[DFT (PBEsol)] ordered NaAlS0.5Se1.5 (C2): shear modulus (Hill average) = 8.31 GPa, Young's modulus (Hill average) = 22.87 GPa, Poisson's ratio (Hill average) = 0.376, longitudinal speed of sound in a polycrystal = 3.682 km/s, transverse speed of sound in a polycrystal = 1.642 km/s
[MACE-MPA-0+D3(BJ) (machine-learned potential)] Bi2S3 (R-3m): volume = 25.8 Å³/atom [measured: Bi2S3 (Pnma): volume = 25.36 Å³/atom (diffraction)]